{"formula": "LiNa4I5", "sg": "R-3m, no. 166", "xc": "HSE06", "lattice parameter along the a axis [Å]": 4.509, "unit cell dimension c [Å]": 55.63}
{"formula": "CoFeCaC2", "sg": "I-4m2, no. 119", "case": "B replacing C (B_C), 25% B doping", "xc": "r²SCAN", "lattice parameter along the a axis [Å]": 3.457, "unit cell dimension c [Å]": 9.846, "average distance from the dopant site to its 4 nearest neighbors [Å]": 1.956, "relative change in volume per atom [%]": 2.356}
{"formula": "Ru7B3", "sg": "P6_3mc, no. 186", "case": "Pt replacing Ru (Pt_Ru) (site 1 of 3), on 1 of 28 sublattice sites", "xc": "r²SCAN", "lattice parameter along the a axis [Å]": 7.476, "unit cell dimension c [Å]": 4.702, "average distance from the dopant site to its 3 nearest neighbors [Å]": 2.204, "relative change in volume per atom [%]": 0.406}
{"formula": "Heusler FeCo2Ge", "sg": "Fm-3m", "measured": "a = 5.751 Å (polycrystal, XRD)", "xc": "r²SCAN", "lattice parameter along the a axis [Å]": 5.703}
{"formula": "Au2LaGe2", "sg": "I4/mmm, no. 139", "measured": "a = 4.422, c = 10.45 Å (ThCr2Si2-type tetragonal, 300 K, powder XRD)", "xc": "r²SCAN", "lattice parameter along the a axis [Å]": 4.467, "unit cell dimension c [Å]": 10.49}
{"formula": "ScAuAgGa", "sg": "F-43m", "xc": "r²SCAN", "lattice parameter along the a axis [Å]": 6.547, "ρ_calc [g cm⁻³]": 9.930, "mean nearest-neighbour (NN) spacing [Å]": 2.835, "min. internuclear distance [Å]": 2.835}
{"formula": "Pb3O4", "sg": "Pbam", "case": "Sr substituting for Pb (site 1 of 2), 1 in 12", "xc": "GGA-PBEsol", "lattice parameter along the a axis [Å]": 6.459, "b-axis length [Å]": 10.26, "unit cell dimension c [Å]": 3.510, "average distance from the dopant site to its 6 nearest neighbors [Å]": 2.458, "relative change in volume per atom [%]": -0.049}
{"formula": "IrSc2Mg", "sg": "Fm-3m, no. 225", "case": "Hf replacing Sc (Hf_Sc), on 1 of 16 sublattice sites", "xc": "r²SCAN", "lattice parameter along the a axis [Å]": 6.674, "average distance from the dopant site to its 8 nearest neighbors [Å]": 2.858, "relative change in volume per atom [%]": 0.030}
{"formula": "Al9Ni2Ba", "sg": "P6/mmm, no. 191", "case": "Zn replacing Al (Zn_Al) (2-fold site), on 1 of 18 sublattice sites", "xc": "r²SCAN", "lattice parameter along the a axis [Å]": 7.896, "unit cell dimension c [Å]": 3.954, "average distance from the dopant site to its 2 nearest neighbors [Å]": 2.314, "relative change in volume per atom [%]": -0.268}
{"formula": "infinite-layer CuSrO2", "sg": "P4/mmm, no. 123", "case": "Al replacing Cu (Al_Cu), 8.33% Al doping", "xc": "r²SCAN", "lattice parameter along the a axis [Å]": 3.914, "unit cell dimension c [Å]": 3.439, "average distance from the dopant site to its 4 nearest neighbors [Å]": 1.844, "relative change in volume per atom [%]": 0.147}
{"formula": "RaPo3", "sg": "P4/mbm, no. 127", "case": "Sb replacing Po (Sb_Po) (6-fold site), on 1 of 24 sublattice sites", "xc": "r²SCAN", "lattice parameter along the a axis [Å]": 8.457, "unit cell dimension c [Å]": 4.507, "average distance from the dopant site to its 2 nearest neighbors [Å]": 2.967, "relative change in volume per atom [%]": -0.161}
{"formula": "SnAlO3", "sg": "P-31m, no. 162", "xc": "r²SCAN", "lattice parameter along the a axis [Å]": 4.969, "unit cell dimension c [Å]": 6.458}